DFT results

Formula; Symmetry; System; Method; Remark; Result; observed
RbIF6; #166; -; r²SCAN; -; "strong-absorption onset (α = 10 μm⁻¹) 4.304 eV; reflectance (589 nm) 7.102 %; refractive index at 589 nm 1.727; optical extinction coefficient at a wavelength of 589 nm 0.000; refractive index at 193 nm 1.615; optical extinction coefficient at a wavelength of 193 nm 0.000"; -
PtNi3SiGe; #187; on the lattice of CoNi3SiGe; HSE06; -; theoretical E_gap 0.00 eV; -
Cs2KHSe2O8; #12; -; r2SCAN+D3(BJ)-ATM; -; formation enthalpy -1.41 eV atom⁻¹; -
NbMoAl6; #123; -; mBEEF; -; DOS near EF (about ±0.2 eV) 0.432 states/eV per atom; -
CoCu2O3; #65; -; MACE-MPA-0 (machine-learned potential); not the ground state; lowest zone-center optical phonon frequency (negative if imaginary) -263.9 cm^-1; -
Ti4InAs3; P63/mmc; +3% biaxial strain in the (11-20) plane; rSCAN; -; theoretical E_gap 0.00 eV; -
Sr3Nb2O8; #166; -; PBEsol; -; theoretical minimum direct band gap 4.260 eV; -
D022 TaPd3; #139; +2.4% uniaxial strain along [100], other dimensions held; EAM (force field); -; "strain energy per atom 4.910 meV/atom; σ (uniaxial, tension positive) 3.858 GPa"; -
C10H12N2O8S2; P-1; at 1 GPa; rVV10; -; volume 9.8 Å^3/atom; C10H12N2O8S2 (P-1) at ambient pressure: volume = 10.53 Å³/atom (diffraction)
HfZrB; #11; P21/m order with 54% unlike pairs; r²SCAN; -; volume 16.6 Å^3/atom; -
NiAl4; #87; +1.2% biaxial strain in the (001) plane; HSE06; -; "DOS near EF (about ±0.2 eV) 0.336 states/eV per atom; strain energy per atom 2.062 meV/atom; direction-averaged in-plane stress σip (positive for tension) 2.052 GPa"; -
SnSi4O9; #5; -; HISS; -; Debye temperature from elastic constants 644.6 K; -
chlorogermane; #36; at 1 GPa; MACE-MPA-0+D3(BJ) (machine-learned potential); -; volume 15.7 Å^3/atom; -
Ba9Te2SeC9; P-62m; -; DD-PBE0; -; theoretical minimum direct band gap 1.814 eV; -
Co2FeNi6; #12; -; r²SCAN; -; formation enthalpy -0.04 eV atom⁻¹; -
indium sulfide; #9; -4.5% uniaxial strain along [010]; HSE06; -; theoretical E_gap 2.73 eV; unstrained In2S3 (beta, tetragonal, I41/amd): band gap = 2.0 eV (single crystal, optical absorption)
rhombohedral barium bismuthate; -; +3.6% shear strain between [0001] and [11-20]; PBEsol; -; "DOS near EF (about ±0.2 eV) 0.043 states/eV per atom; shear stress 1.263 GPa"; -
Co9AgCu2; #2; P-1 order with 67% unlike pairs; HSE06; -; theoretical E_gap 0.00 eV; -
Ba3PbO4; #65; -; TPSS; doubtful; me* 0.67 m_0; -
V3Mo5; #123; -; PET-OMat-S (machine-learned potential); -; lowest zone-center optical phonon frequency (negative if imaginary) 65.21 cm^-1; -
RuCoAg2Al6; #156; -3.6% biaxial strain in the (10-10) plane; HSEsol+SOC; -; theoretical E_gap 0.00 eV; -
C4H8N2O2Se; #2; -; LDA; -; directionally averaged hole effective mass (harmonic mean) 3.603 m_0; -
TiRhPtCu; #47; -; HSE06; -; lowest zone-center optical phonon frequency (negative if imaginary) 133.4 cm^-1; -
Au2BiSe; #166; -; PET-OMAD-S (machine-learned potential); -; "C44 41.94 GPa; νH 0.404; polycrystalline longitudinal sound velocity 3.000 km/s; isotropic aggregate VS 1.203 km/s; Debye temperature from elastic constants 143.9 K"; -